First-principles data

compound & space group & system & functional & remark & result & measured \\
\hline
monoclinic KRbSnI$_{6}$ & No. 7 & - & HSE06@PBE & - & theoretical energy band gap 1.51 eV & - \\
rhombohedral RbInBiH & No. 160 & Sb substitutional on Bi, 1 out of 8 & DFT-r2SCAN & - & unit-cell parameter a 4.700 Å; c 20.20 Å; mean dopant-site bond length (CN = 3) 2.869 Å; volume change per atom -0.649 % & - \\
LaCr4Al8 & C2/m & Si substituting for Al (14-fold site), 1 in 16 & PBEsol+DMFT & - & largest lasting magnetic moment of any d shell in the paramagnetic regime 0.993 Bohr magnetons; max. instantaneous d moment 2.246 Bohr magnetons & - \\
monoclinic Y$_{4}$N$_{2}$Br$_{5}$Cl & No. 8 & - & DFT-PBEsol & - & formation energy per atom -2.07 eV atom⁻¹ & - \\
ZrTiSi2O8 & Cm & Nb substituting for Ti, 1 in 4 & DFT-r2SCAN & - & substitution energy 1.97 eV & - \\
orthorhombic YPdGa$_{2}$ & No. 63 & (0 1 0) surface, 15.0 Å thick film & DFT-HSE06 & - & work function φ 3.34 eV & - \\
monoclinic MgBi$_{2}$O$_{4}$ & No. 12 & (0 1 0) surface, 8.4 Å thick film & DFT-PBEsol & - & electron affinity (EA) 3.11 eV & - \\
monoclinic W$_{3}$SeO$_{12}$ & No. 5 & - & DFT-r2SCAN & - & mean Se–neighbor distance (6 nearest neighbors) 1.817 Å; mean W–neighbor distance (6 nearest neighbors) 1.914 Å & - \\
La2Pd6B & P-3m1 & - & HISS & - & density of states within about 0.4 eV of the Fermi energy 0.239 states/eV per atom & - \\
Ca2NH & R-3m & neutral H vacancy, 28-atom cell & PBEsol+SOC & - & net spin magnetization integrated over the cell 1.002 Bohr magnetons; maximum atom-resolved spin moment 0.022 Bohr magnetons & - \\
rhombohedral Zn$_{2}$Cr$_{3}$GaSe$_{8}$ & No. 166 & neutral Se vacancy (next to 2 Cr, 1 Ga and 1 Zn), 28 atoms per supercell & DFT (LDA) & not the ground state; doubtful: the moment doesn't fit the electron count, so bands are partly filled on this k-mesh & net spin magnetization integrated over the cell 19.24 Bohr magnetons; maximum atom-resolved spin moment 3.705 Bohr magnetons & - \\
hexagonal La$_{6}$RhSn$_{2}$ & No. 189 & (10$\bar{1}$0) surface, 7.3 Å thick film & DFT-HSE06 & - & work function φ 2.51 eV & - \\
tetragonal CaAuPb$_{2}$ & No. 129 & - & DFT-r2SCAN & - & density of states within about 0.4 eV of the Fermi energy 0.445 states/eV per atom & - \\
monoclinic Au$_{2}$Ag$_{3}$ & No. 12 & - & r2SCAN+SOC & - & density of states within about 0.4 eV of the Fermi energy 0.256 states/eV per atom & - \\
monoclinic Cd$_{3}$Zn$_{5}$S$_{2}$Te$_{6}$ & No. 8 & neutral S vacancy (next to 1 Cd and 3 Zn), 32 atoms per supercell & DFT-PBEsol & - & theoretical widest DOS gap near the Fermi level E$_{F}$ 0.659 eV; theoretical energy gap between occupied and unoccupied states 0.659 eV & - \\
orthorhombic AsS & No. 19 & Se substitutional on S (site 1 of 2), 1 out of 16 & optB86b-vdW & - & theoretical widest DOS gap near the Fermi level E$_{F}$ 1.644 eV; theoretical energy gap between occupied and unoccupied states 1.644 eV & undoped AsS (P21/c): band gap = 2.4 eV (single crystal, photoconductivity threshold) \\
rhombohedral BaPdZnAl & No. 160 & - & DFT (LDA) & doubtful: it includes the strain energy of another functional's geometry & formation energy per atom -0.47 eV atom⁻¹ & - \\
Co2Ni7 & - & (11-20) film, about 8 Å thick ({211} on the underlying cubic axes) & DFT-r2SCAN & - & density of states within about 0.2 eV of the Fermi energy 0.934 states/eV per atom; spin polarisation of the electronic states near the Fermi level -73.96 %; maximum atom-resolved spin moment 2.046 Bohr magnetons & - \\
SrInBF6 & P1 & sheet, 1 layer & DFT-HSE06 & - & effective mass of electrons 0.64 mₑ & - \\
VB2 & P-3m1 & F substituting for B, 1 in 36 & DFT-r2SCAN & - & substitution energy 2.98 eV & - \\
L12 TiIr$_{3}$ & No. 221 & Fe substitutional on Ir, 1 out of 24 & DFT-HSE06 & - & density of states within about 0.4 eV of the Fermi energy 0.479 states/eV per atom; spin polarisation of the electronic states near the Fermi level 0.51 %; net spin magnetization integrated over the cell 3.107 Bohr magnetons; maximum atom-resolved spin moment 3.462 Bohr magnetons & - \\
Nb$_{2}$CSSe & - & neutral Se vacancy in a sheet, 35 atoms per supercell & DFT (LDA) & doubtful & work function φ 5.40 eV & - \\
zircon-type YbVO$_{4}$ & - & - & HISS & - & maximum atom-resolved spin moment 0.959 Bohr magnetons & - \\
tetragonal MgSc$_{2}$Hf & No. 123 & neutral Hf-on-Mg antisite, 48 atoms per supercell & DFT-r2SCAN & - & mean outward displacement of first-shell atoms from the defect site -0.035 Å; max. displacement of host atoms 0.039 Å & - \\